First-principles data

When Y$_{2}$PdAu (space group Fm-3m, cubic) is calculated with r²SCAN, the mean atomic volume is 22 A^3/atom.
When SrZr$_{2}$N$_{3}$ (space group P-3m1, trigonal) is calculated with r²SCAN, the mean atomic volume is 14 A^3/atom.
We ran r²SCAN on Co$_{2}$MnGe (space group Fm-3m, cubic) and found that its mean atomic volume is 11 A^3/atom.
We ran r²SCAN+rVV10 on Rb$_{2}$NaLiYb$_{4}$I$_{12}$ (space group C2/m, monoclinic) and found that its mean atomic volume is 42 A^3/atom.
When HfCoAs (space group Pnma, orthorhombic) is calculated with r²SCAN, the mean atomic volume is 15 A^3/atom.
We ran r²SCAN+rVV10 on Cs4Nb20S41 (space group P3m1) and found that its mean atomic volume is 23 A^3/atom.
We ran r²SCAN on CaZr8Mo4Sn3B20 (space group P-3m1) and found that its mean atomic volume is 12 A^3/atom.
We ran r²SCAN on CsHfReN$_{4}$ (space group R-3m, rhombohedral) and found that its mean atomic volume is 22 A^3/atom.
When WSbAsSe$_{2}$ (space group Pca2$_{1}$, orthorhombic) is calculated with HSE06+D3, the mean atomic volume is 22 A^3/atom.
When Ba$_{3}$Mo$_{2}$O$_{7}$ (space group I4/mmm, tetragonal) is calculated with r²SCAN, the mean atomic volume is 15 A^3/atom.
We ran HSE on sodium arsenide (space group P6$_{3}$cm, hexagonal) and found that its mean atomic volume is 25 A^3/atom. As measured, Na3As (P63/mmc) has a volume of 25.17 Å³/atom (diffraction).
When SrCaYRuO$_{6}$ (space group Pc, monoclinic) is calculated with r²SCAN, the mean atomic volume is 13 A^3/atom.